First-principles data

compound; space group; system; functional; remark; result; measured
C5H5ClIN; P2_1/m, #11; -2.25% uniaxial deformation along [001]; evGW0@PBEsol; -; calculated minimum direct band gap 4.902 eV; -
Cl4KOOs; C2/m, #12; +1.6% uniaxial deformation along [010]; HSE06+D3(BJ); -; calculated bandgap 0.00 eV; -
B6Mn2Y; Immm, #71; -; TM; doubtful; "optical reflectance for 589 nm light 52.65 %; refractive index at a wavelength of 589 nm 2.577; k (589 nm) 2.996; refractive index at a wavelength of 193 nm 1.983; k (193 nm) 2.068"; -
MnSn2; I4/mcm, #140; +2.4% uniaxial deformation along [001]; DFT-PBEsol; -; volume 19.0 Å^3/atom; unstrained MnSn2 (I4/mcm): volume 19.94 Å³/atom (157 K, diffraction)